Computed values

ordered Hg0.5Zn0.5Se in R3m by r²SCAN+rVV10 -> volume per atom 25.5 A^3/atom
ZnSnBiSb in R3m by r²SCAN+rVV10 -> volume per atom 32.5 A^3/atom
CaTa2C3 in P-3m1 by r²SCAN -> volume per atom 12.5 A^3/atom
TaBSe in R-3m by r²SCAN+D4 -> volume per atom 15.2 A^3/atom
TiV2O4 in Fd-3m by HSE -> volume per atom 10.9 A^3/atom
La2CrO6 in C2/c by HSE -> volume per atom 14.2 A^3/atom; vs measured: volume = 14.26 Å³/atom (diffraction)
Cu2ZnSiSeS3 in Pc by r²SCAN+rVV10 -> volume per atom 18.4 A^3/atom
K2Cd(SeO4)2·2H2O in P-1 by r²SCAN -> volume per atom 13.1 A^3/atom; vs measured: volume = 13.14 Å³/atom (diffraction)